Simulation summary

[MACE-MPA-0 (machine-learned potential)] orthorhombic SbTaO4 in Pnc2: V/N = 14.0 A^3/atom [observed: SbTaO4 (Pnna): volume = 13.37 Å³/atom (diffraction)]
[DFT (LDA)] tetragonal VPd in P4/nmm: V/N = 13.5 A^3/atom
[optB88-vdW] trigonal ordered Zr0.5Ti0.5SeTe in P3m1 (remark: without LO-TO splitting): highest phonon wavenumber at q = 0 (without LO–TO splitting) = 270 1/cm
[PET-OMat-S (machine-learned potential)] orthorhombic ordered Hg0.4Cd0.6S0.2Se0.8 in Imm2: lowest Γ-point phonon frequency excluding acoustic modes (imaginary reported as negative) = 22.80 1/cm
[DFT (r2SCAN)] rhombohedral ordered Sc0.6Ga0.2Al0.2N in R3m, -3% uniaxial strain along [0001]: lowest Γ-point phonon frequency excluding acoustic modes (imaginary reported as negative) = 70.02 1/cm, average ε∞ = 5.837, directionally averaged long-wavelength refractive index = 2.416, optical birefringence (extraordinary minus ordinary) = -0.054
[LAK] rock-salt ZrC in Fm-3m: V/N = 13.4 A^3/atom [observed: volume = 12.98 Å³/atom (298 K, diffraction)]
[DFT (r2SCAN)] trigonal SrV2PdO8 in P-3: V/N = 13.4 A^3/atom
[DFT (LDA)] InAl3P3Sb in P3m1: incompressibility = 73 GPa
[hybrid DFT (HSE06)] Cd5SnS4Se2 in P-3m1: heat of formation = -0.58 eV atom⁻¹
[hybrid DFT (HSE06)] monoclinic ordered AuGaSe0.5Te1.5 in C2: V/N = 28.6 A^3/atom
[r²SCAN+D4] orthorhombic ordered InP0.75Sb0.25 in Amm2, +1.5% biaxial strain in the (100) plane: strain energy per atom = 4.381 meV per atom, average in-plane normal stress (+ tensile, − compressive) = 1.705 GPa
[DFT-PBEsol] trigonal HfTiGaC in P-3m1: DOS within ~0.2 eV of EF = 0.326 states/eV per atom, VRH shear modulus G = 110.8 GPa, modulus of elasticity (Hill average) = 265.8 GPa, elastic modulus C11 = 314.6 GPa, elastic modulus C12 = 73.59 GPa, elastic modulus C13 = 71.93 GPa
[DFT-PBEsol] tetragonal ordered Ti1.5Hf0.5Cu in P4/mmm: shear sound speed (polycrystalline) = 2.476 km s⁻¹, θD from elastic constants = 330.5 K
[SCAN] cubic TiAgCu2 in Fm-3m (remark: doubtful: it includes the strain energy of another functional's geometry): heat of formation = -0.02 eV atom⁻¹
[M06-SX] rhombohedral ordered ZnS0.5Te0.5 in R3m: calculated Eg = 1.31 eV [observed: ZnS0.5Te0.5 (alloy): band gap = 2.36 eV]
[DFT-PBEsol] monoclinic La4CSeS2 in P2/m: V/N = 24.4 A^3/atom